Calculated properties

According to DFT-r2SCAN, Ag2CrSe2F (Pmmn, No. 59) (spins antiparallel between neighbouring (010) planes) has a volume per atom of 18.4 Å³ per atom.
According to DFT (LDA), CrPt9Ag2 (P4/mmm) (spins ferromagnetic) has an average DOS within approximately ±0.4 eV of the Fermi level of 1.070 states/eV per atom, a DOS spin polarization near E_F of 17.02 % and a largest local magnetic moment (spin contribution) of 2.144 Bohr magnetons.
At the MACE-MPA-0 (machine-learned potential) level, LiAgIn2Se4 (I-4, No. 82) shows an enthalpy of formation of -0.66 eV per atom.
At the PET-OMAD-S (machine-learned potential) level, Hf3Nb3Pt2 (Pmm2, No. 25) shows a volume per atom of 17.9 Å³ per atom.
At the MACE-MPA-0+D3(BJ) (machine-learned potential) level, Cu2ZnY2S5 (Cm) shows a volume per atom of 20.7 Å³ per atom.
According to DFT-HSE06, NbPbAs (P4/nmm, No. 129) has an enthalpy of formation of 0.16 eV per atom.
At the WC level, Y2BiTe (P4/mmm) shows an average DOS within approximately ±0.4 eV of the Fermi level of 0.411 states/eV per atom.
At the DFT-PBEsol level, FeNi8Ag2 (C2/m, No. 12) shows a magnetization M of 0.65 μ_B/atom.
At the DFT (LDA) level, MoW6 (C2/m, No. 12) (remark: doubtful: it includes the strain energy of another functional's geometry) shows an enthalpy of formation of 0.02 eV per atom.
At the rVV10 level, C2H8Cl2N4Se2Zn (P-1, No. 2) shows a calculated bandgap of 3.09 eV.
At the DFT-PBEsol level, Zn4Cu3 (I4/mmm, No. 139) (uniaxial [110] strain of -1.5%) shows a volume per atom of 12.5 Å³ per atom.
At the DFT-PBEsol level, NbMn4Mo5 (P4/mmm) shows an average DOS within approximately ±0.2 eV of the Fermi level of 1.223 states/eV per atom, a DOS spin polarization near E_F of 38.79 %, a G_Hill of 65.67 GPa, a VRH Young's modulus of 179.4 GPa, a C11 of 281.1 GPa and a C12 of 190.4 GPa.
At the PET-OMat-S+D3(BJ) (machine-learned potential) level, Cu2MgCl4 (Ama2) shows a volume per atom of 21.3 Å³ per atom.
Experiment gives C20H18 (C2) at ambient pressure a volume of 9.16 Å³/atom (130 K, diffraction). According to r2SCAN+D3(BJ), C20H18 (C2, No. 5) (external pressure of 4.5 GPa) has a volume per atom of 7.1 Å³ per atom.
According to TASK, SiIBr2 (C2/m, No. 12) (remark: doubtful) has an electron effective mass of 4.47 mₑ.
At the DFT-HSE06 level, α-Sr2VO4 (I4/mmm, No. 139) (ε_biax = -0.5% in the (100) plane) (remark: doubtful: the cells may be in different spin or electronic states, so their differences needn't come from the stated change) shows a largest local magnetic moment (spin contribution) of 0.946 Bohr magnetons.
According to r2SCAN+rVV10, YAlTa2O8 (P2) (remark: doubtful: it includes the strain energy of another functional's geometry) has an enthalpy of formation of -3.40 eV per atom.
At the optB88-vdW level, ZrPdAuPb (F-43m, No. 216) shows a volume per atom of 20.1 Å³ per atom.
At the vdW-DF level, CuMnS2 (P63/mmc, No. 194) shows an average DOS within approximately ±0.2 eV of the Fermi level of 0.353 states/eV per atom, a DOS spin polarization near E_F of -61.60 % and a largest local magnetic moment (spin contribution) of 1.936 Bohr magnetons.
At the DFT-PBEsol level, Au5Li4 (I4/mmm, No. 139) shows an average DOS within approximately ±0.2 eV of the Fermi level of 0.334 states/eV per atom.
According to DFT-r2SCAN, Pt2Ni2CoRu3 (I4mm, No. 107) has an enthalpy of formation of 0.07 eV per atom.
According to SevenNet-l3i5 (machine-learned potential), ZnTlN3O6 (R3, No. 146) has a lowest zone-center optical phonon frequency (negative if imaginary) of 50.46 cm⁻¹.
According to DFT-PBEsol, Ba3ZnP2O (P4/mmm, No. 123) (external pressure of 3 GPa) (remark: doubtful: the gap is so narrow that the bands may be inverted) has a harmonic average of the effective mass of holes over crystal directions of 0.236 mₑ.
According to DFT-HSE06, Ca2UP2O10 (C2/m) has a volume per atom of 13.1 Å³ per atom.